1. cubic PbZrBa2O6 (Fm-3m), (111)-plane biaxial strain: +1.5%, cell clamped out of plane: PET-OMat-S (machine-learned potential) energy relative to the unstrained cell 6.190 meV/atom, mean in-plane stress, positive in tension 4.074 GPa
2. MnP-type nickel monosilicide, -1.6% equibiaxial strain in (001): DFT (PBEsol) volume 11.6 Å³ per atom [experiment: unstrained NiSi (Pnma): volume = 12.15 Å³/atom (diffraction)]
3. rhombohedral PbSi5N8 (R-3m), +4.5% equibiaxial strain in (0001): DFT (PBEsol) (remark: doubtful) static dielectric constant 18.6
4. cubic CdPtSi (F-43m): SevenNet-l3i5 (machine-learned potential) formation energy -0.17 eV per atom
5. ceria (CeO2) (Fm-3m), -1% biaxial strain in the (111) plane: SevenNet-0 (machine-learned potential) volume 13.5 Å³ per atom [experiment: unstrained CeO2 (Fm-3m): volume = 13.18 Å³/atom (298 K, diffraction)]
6. hexagonal SiO2 (silicon(IV) oxide) (P6222), (0001)-plane biaxial strain: +2.4%, cell clamped out of plane: r2SCAN meta-GGA mean electron effective mass 0.51 electron masses [experiment: SiO2 (amorphous): electron mass = 0.5 m_e (film, tunnelling effective mass, thermally grown thin oxide, Fowler-Nordheim tunnelling)]
7. Ga3AlO6 (Cm): DFT (PBE) mean electron effective mass 0.28 electron masses
8. hexagonal VWSe2Te2 (P-6m2), spin polarization neglected: rev-vdW-DF2 calculated band gap 0.00 eV
9. monoclinic digallium trisulfide, under +6.75% shear between [100] and [010]: r²SCAN0 calculated band gap 3.66 eV [experiment: unstrained Ga2S3 (Cc): band gap = 2.8 eV]
10. hexagonal MoWS4 (P-6m2), -2.4% equibiaxial strain in (0001): HSE06@PBE calculated band gap 1.35 eV [experiment: unstrained MoWS4 (alloy, P63/mmc): band gap = 1.4 eV (photoluminescence at ambient conditions)]
11. rhombohedral FeAlBi2O6 (R3): WC (remark: not the ground state) net magnetic moment 0.50 μB per atom
12. LaCN (C2/m): MACE-MPA-0 (machine-learned potential) volume 16.8 Å³ per atom
13. cubic CoTa (Pm-3m): EAM (force field) (remark: not the ground state) volume 14.1 Å³ per atom
14. α-cesium trichlorochromate(II), AFM stacking of FM (0001) layers: DFT (PBE) density of states within about 0.2 eV of the Fermi level 1.064 states/eV per atom, largest spin moment on one atom 3.540 μB, energy relative to the ferromagnetic start -2.69 meV per Cr atom [experiment: CsCrCl3 (phase not stated): ordered moment = 3.2 μB (for Cr, neutron diffraction)]
15. tetragonal Re2AuNaO8 (I-4), under 1.5 GPa pressure: DFT (PBEsol) change in volume -3.405 %
16. zinc-blende SiGe (F-43m), +5.4% shear strain between [110] and [001]: PBE0 calculated band gap 1.45 eV [experiment: Si0.5Ge0.5 (alloy, amorphous): optical gap = 1.45 eV (film, hydrogenated a-Si,Ge:H, about 50 at.% Ge, glow discharge, Tauc plot)]
17. monoclinic MoNbW2Ge2Si6 (Pm), -2% equibiaxial strain in (001): r²SCAN+rVV10 density of states within about 0.4 eV of the Fermi level 0.208 states/eV per atom
18. monoclinic Sn3Ge (C2/c), -2.4% equibiaxial strain in (001): MACE-MPA-0 (machine-learned potential) energy relative to the unstrained cell 6.273 meV/atom, mean in-plane stress, positive in tension -1.645 GPa
19. smithsonite (zinc(II) carbonate): DFT-LDA volume 9.0 Å³ per atom [experiment: volume = 9.39 Å³/atom (diffraction)]
20. monoclinic GeSi2 (C2/c), (001)-plane biaxial strain: -3.6%, cell clamped out of plane: DFT (PBE) (remark: doubtful) energy relative to the unstrained cell 39.38 meV/atom
21. fluorite-type In2Pt, +2% equibiaxial strain in (001): DFT (PBEsol) density of states within about 0.2 eV of the Fermi level 0.388 states/eV per atom, mean Fermi velocity 11.12 10⁵ m/s, energy relative to the unstrained cell 6.989 meV/atom, mean in-plane stress, positive in tension 2.568 GPa
22. wurtzite zinc monoxide (P63mc): GW (G₀W₀@LDA) calculated smallest direct gap 2.375 eV [experiment: band gap = 3.2 eV (300 K)]
23. trigonal W2Nb2SSe7 (P3m1): PBE+D3(BJ) bulk modulus 55 GPa
24. trigonal Zn2SeTe (P3m1): PET-OMat-S (machine-learned potential) (remark: without LO-TO splitting) highest zone-center phonon frequency 196 cm⁻¹
25. hexagonal MoVS2Se2 (P-6m2): PBE+D3(BJ) formation energy -0.84 eV per atom
26. alpha-disodium molybdate, -0.75% equibiaxial strain in (111): DFT (PBE) lattice constant a 9.190 Å, density 3.525 g/cm³, mean distance to the nearest neighbour 1.966 Å, shortest distance from Na to its first shell of neighbours 2.415 Å, longest distance from Na to its first shell of neighbours 2.437 Å, strain normal to the (111) plane 0.626 % [experiment: unstrained Na2MoO4 (Fd-3m): density = 3.5 g/cm³; unstrained Na2MoO4 (spinel, Fd-3m): a = 9.108 Å (298 K)]
27. trigonal SnSi3O8 (P3m1), lattice fixed to that of GeSi3O8: DFT (PBE) mean electron effective mass 0.94 electron masses
28. Mg2LaSbO6 (R-3): HSE06@PBE calculated smallest direct gap 5.467 eV
29. triclinic Mo2VSr4O12 (P-1): PBE+U lattice constant a 5.602 Å, lattice constant b 5.608 Å, lattice constant c 9.555 Å
30. tetragonal tungsten silicide (I4/mmm): optB88-vdW density of states within about 0.2 eV of the Fermi level 0.092 states/eV per atom
31. Cs2HfMgBr6 (P-3m1): PET-OMat-S (machine-learned potential) (remark: without LO-TO splitting) highest zone-center phonon frequency 248 cm⁻¹
32. tetragonal NbZrHfN3 (I4mm), +1.6% equibiaxial strain in (001): DFT (PBE) volume 11.9 Å³ per atom